Simulation summary

Formula; Symmetry; System; experimental value; Functional; Remark; Result
AlSb; F-43m; -; volume 28.86 Å³/atom (diffraction); DFT-r2SCAN; -; average volume per atom 29.4 Å³/atom
hexagonal Pd2Ge; P-62m; -; -; vdW-DF3-opt2; -; average volume per atom 15.1 Å³/atom
B1 BaO; -; -; -; DFT-PBE; -; average volume per atom 21.6 Å³/atom
monoclinic WMgO₄; -; -; static permittivity 18 (298 K, eps22 component, 5-500 kHz); DFT-PBE; -; εs 14.7
low-temperature argyrodite SnAg₈Se₆; -; -; volume 22.80 Å³/atom (diffraction); DFT-HSE06; it relaxed far from the starting structure; average volume per atom 23.7 Å³/atom
demicheleite-(I) (BiSI); -; -; formation enthalpy -121.2 kJ/mol, or -0.4187 eV/atom (powder, 298 K, EMF with an ionic-liquid electrolyte); DFT-PBE; it relaxed far from the starting structure; ΔHf -0.41 eV atom⁻¹
T′-Nd2CuO4; I4/mmm; on the r2SCAN+U structure; -; r2SCAN+U with independent particles and r2SCAN+U's gap; at long wavelengths; "index of refraction (n) 2.38; birefringence magnitude 0.427"
chalcopyrite MnGeP₂; -; at the r2SCAN geometry; -; B3LYP; -; theoretical band gap Eg 2.16 eV
cubic Rb₂TeBr₆; -; -; a = 10.774 Å (synchrotron powder X-ray diffraction); HSEsol; -; lattice parameter along the a axis 10.714 angstrom
bixbyite In2O3; Ia-3; -; bulk modulus 178.9 GPa (cubic); DFT-r2SCAN; -; incompressibility 168 GPa
Hf3Si2; P4/mbm; -; a = 7, c = 3.671 Å (U3Si2 type); vdW-DF2; -; "lattice parameter along the a axis 7.120 angstrom; c-axis lattice parameter 3.742 angstrom"
CdSb; #61; -; -; B3LYP; -; "G_iso 20.5 GPa; Young's modulus (isotropic average) 51.4 GPa; ν_iso 0.255; stiffness matrix element C11 52.7 GPa; stiffness matrix element C12 25.4 GPa; stiffness matrix element C13 19.7 GPa"
alpha-Hf; -; -; C33 196.9 GPa (single crystal, 298 K), C44 55.7 GPa, C66 52 GPa (hcp, single crystal, 298 K, contains 4.1 mass% Zr); LAK; -; "stiffness matrix element C33 225 GPa; stiffness matrix element C44 69.7 GPa; stiffness matrix element C66 59.4 GPa"
tetragonal KO₂; -; -; -; B3LYP; -; spin magnetic moment of O 0.31 μ_B
NiMn; #123; -; volume 11.89 Å³/atom (diffraction); RPBE; -; average volume per atom 12.2 Å³/atom
cattierite (CoS₂); -; -; volume 14.16 Å³/atom (295 K, diffraction); revPBE; -; average volume per atom 14.2 Å³/atom
ZnTmCsTe₃; #63; -; volume 34.86 Å³/atom (153 K, diffraction); PBE0; -; average volume per atom 36.5 Å³/atom
CuSiO3·H2O; R-3; -; -; optB86b-vdW; in its own antiferromagnetic order; magnetic moment 0.00 μB/atom
TmPO4; I41/amd; -; -; r2SCAN0; -; highest Γ-point phonon frequency including LO-TO splitting 1239 cm^-1
Al₂NiY; #63; -; -; PBE+D3; -; "lattice parameter along the a axis 4.023 angstrom; cell parameter along the b axis 10.100 angstrom; c-axis lattice parameter 6.794 angstrom"
B20 MnSi; P213; -; a = 4.548 Å (B20 (FeSi type)); rev-vdW-DF2; -; lattice parameter along the a axis 4.504 angstrom
CrBr3; R-3; -; optical gap 1.68 eV (4.2 K, optical absorption); r2SCAN+D4; -; theoretical direct band gap 2.08 eV
Ni₂TmB₂C; #139; -; Ni2TmB2C (phase not stated): Debye temperature 320 K (1.5 to 400 K, calorimetric, specific heat); BLYP; -; "longitudinal sound velocity 5.71 km s⁻¹; speed of sound (shear) 2.91 km s⁻¹; characteristic Debye temperature Θ 432 K"
hP12-WB2; P63/mmc; -; volume 8.91 Å³/atom (diffraction); DFT-HSE06; -; average volume per atom 9.1 Å³/atom
PbHfO3; Pbam; -; -; HSEsol; -; optical permittivity ε_opt 5.26
AlYO₃; #62; -; -; HSEsol; -; theoretical band gap Eg 7.42 eV
TbB₄; #127; -; volume 10.22 Å³/atom (diffraction); optB86b-vdW; -; average volume per atom 10.1 Å³/atom
Lu₇CsS₁₁; #64; -; a = 15.228, b = 13.357, c = 18.777 Å (293 K, diffraction, on the paper's own axes); DFT-PBE; -; "lattice parameter along the a axis 15.373 angstrom; cell parameter along the b axis 13.421 angstrom; c-axis lattice parameter 18.891 angstrom"
KSi₂P₃; #15; -; -; DFT-HSE06; -; "lattice parameter along the a axis 10.143 angstrom; cell parameter along the b axis 10.143 angstrom; c-axis lattice parameter 21.248 angstrom; unit-cell angle β 96.87 °"
LiMnPO4; Pnma; -; a = 10.456 Å (olivine, powder XRD, on the paper's own axes); r2SCAN+rVV10; -; "lattice parameter along the a axis 10.356 angstrom; cell parameter along the b axis 6.076 angstrom; c-axis lattice parameter 4.702 angstrom"
corundum-type V₂O₃; #167; -; C33 332 GPa (trigonal, single crystal, 293 K, ultrasonic), C44 80 GPa (high-temperature metallic phase, 273 K); DFT-HSE06; -; "stiffness matrix element C33 355 GPa; stiffness matrix element C44 97.8 GPa; stiffness matrix element C66 100 GPa"
Laves phase CsBi2; Fd-3m; -; -; PBE+D3; -; average volume per atom 37.8 Å³/atom